hybrid DFT (HSE06) predicts that GeSiO4 in Cmmm (at 16 GPa) has a theoretical smallest direct gap of 6.041 eV.
hybrid DFT (HSE06) gives LiTiPtAl in F-43m a theoretical smallest direct gap of 2.149 eV.
hybrid DFT (HSE06) gives rhombohedral LAO in R-3c, rhombohedral (uniaxial ε_[0001] = +1.6%, ε<sub>⊥</sub> = 0) a theoretical smallest direct gap of 5.388 eV. Experimentally, unstrained LaAlO3 (perovskite, R-3c) has a band gap of 5.6 eV.
TM gives Ge<sub>4</sub>SnSe<sub>3</sub>Te<sub>2</sub> in R3m, rhombohedral a theoretical smallest direct gap of 0.564 eV.
DD-RSH-CAM predicts that BeCd2ZnS4 in R3m has a theoretical smallest direct gap of 3.126 eV.
hybrid DFT (HSE06) gives B<sub>3</sub>P<sub>2</sub>Sb in P-4m2, tetragonal a theoretical smallest direct gap of 0.796 eV.
DFT (PBEsol) predicts that hafnia in P4<sub>2</sub>/nmc, tetragonal ([001], [110] shear strain component = +1.8%) has a theoretical smallest direct gap of 4.742 eV. Experiment gives unstrained HfO2 (phase not stated) a smallest direct gap of 5.9 eV.
HSEsol gives rutile-type silica a theoretical smallest direct gap of 7.620 eV. Experiment gives it an optical gap of 8.75 eV (single crystal, 290 K, optical absorption threshold).
hybrid DFT (HSE06) gives indium aluminum phosphide (InAl<sub>2</sub>P<sub>3</sub>) in I-4m2, tetragonal (under 6 GPa pressure) a theoretical smallest direct gap of 2.450 eV.
HSEsol gives Na2CuSbS4 in I-42m a theoretical smallest direct gap of 1.923 eV.
HISS+SOC gives AuIn3P2Te2 in P-4m2 a theoretical smallest direct gap of 0.401 eV and a hole mass (harmonic mean over directions) of 0.102 m_e.
DFT (PBEsol) gives Sn<sub>2</sub>ClF<sub>5</sub> in I4mm, tetragonal (same cell size and shape as Pb<sub>2</sub>ClF<sub>5</sub>) a theoretical smallest direct gap of 3.332 eV.
WC predicts that Mg3Cd5S5Te3 in P3m1 (remark: doubtful: the gap is so narrow that the bands may be crossed or inverted) has a theoretical smallest direct gap of 0.093 eV.
hybrid DFT (HSE06) predicts that Li2O in Pnma (+0.8% uniaxial strain along [100]) has a theoretical smallest direct gap of 7.542 eV, an energy relative to the unstrained cell of 0.212 meV/atom and a uniaxial stress, positive in tension of 1.451 GPa.
HSEsol+SOC gives magnesium bismuth arsenide (Mg<sub>2</sub>Bi<sub>3</sub>As) in C2, monoclinic (same cell size and shape as Mg<sub>2</sub>Sb<sub>3</sub>As) a theoretical smallest direct gap of 0.276 eV.
DFT (r2SCAN) predicts that BaMgSe<sub>2</sub>O<sub>6</sub> in R-3, rhombohedral has a theoretical smallest direct gap of 4.870 eV.